Computed values

r²SCAN+rVV10 run on Mg3Ta6O11 (space group P-3m1) finished: E_form = -2.72 eV atom⁻¹
G0W0 with the Wannier-Mott model (from r²SCAN) run on ZrSeS (space group P3m1) (remark: estimated for the indirect exciton, with the direct one at 2.21 eV, and with the binding by the Wannier-Mott model) finished: theoretical optical bandgap at the G0W0/BSE level = 1.52 eV [measured: ZrSeS (alloy, P-3m1): band gap = 1.32 eV (optical absorption)]
r²SCAN+rVV10 run on ZrHf2N4(023) slab (space group Cmcm, no. 63) finished: surface energy γ = 2.02 J/m2
r²SCAN's bands fitted to HSE06's (with spin-orbit coupling) run on RbCuHfSe3 (space group Cmcm), temperature: 600, bands: hse06, carriers: electrons, doping: 19 finished: electronic band gap used (HSE06 hybrid functional, spin-orbit effects included) = 1.12 eV
r²SCAN, with independent particles run on Bi14Cd8Ba11 (space group C2/m, no. 12), gap: HSE06 finished: film thickness required to reach an optical density of 3 at 193 nm = 64 nm, thin-film refractive index (n) at λ = 193 nm = 0.89, 193 nm k value of the film = 1.77
r2SCAN run on Al4Fe3Mn (space group P4/mmm, no. 123) finished: density = 5.26 g cm⁻³, energy relative to the most stable decomposition products = 6 meV atom⁻¹, cohesive energy per atom = 4.21 eV atom⁻¹, DOS(E_F) = 0.40 per eV per atom
HSE06 run on 1T-NiLi2O2 finished: E_form = -1.73 eV atom⁻¹
r2SCAN run on ordered Sn0.75Ge0.25O2 (space group Immm, no. 71) finished: net magnetic moment μ = 0.00 Bohr magnetons per atom